First-principles data

At the r²SCAN level, A15 AuTi<sub>3</sub> shows a cell volume per atom of 16 Å3/atom. Experimentally, it has a volume of 16.54 Å³/atom (diffraction). At the PBEsol level, the V-Fe compound VFe<sub>4</sub> (I4/mmm) (remark: doubtful) shows a cell volume per atom of 11 Å3/atom. At the MACE-MPA-0 (machine-learned potential) level, scandium cobalt iron germanide (ScCoFeGe<sub>2</sub>) (I-4m2) shows a cell volume per atom of 15 Å3/atom. According to MACE-MPA-0 (machine-learned potential), InKO<sub>6</sub>Si<sub>2</sub> (C2/c) has a cell volume per atom of 13 Å3/atom. According to HISS, N<sub>2</sub>SeZr<sub>2</sub> (P6<sub>3</sub>/mmc) has a cell volume per atom of 15 Å3/atom. According to PBEsol, the Ti-Ag-Al compound Ti<sub>6</sub>AgAl (P-6m2) has a cell volume per atom of 16 Å3/atom. At the HSE06 level, Ge<sub>4</sub>HfTa<sub>2</sub>V<sub>4</sub>Zr (I4mm) shows a cell volume per atom of 16 Å3/atom. According to GAM, the Sr-Ca-Ag-In compound SrCa<sub>3</sub>Ag<sub>6</sub>In<sub>2</sub> (Pm) has a cell volume per atom of 27 Å3/atom.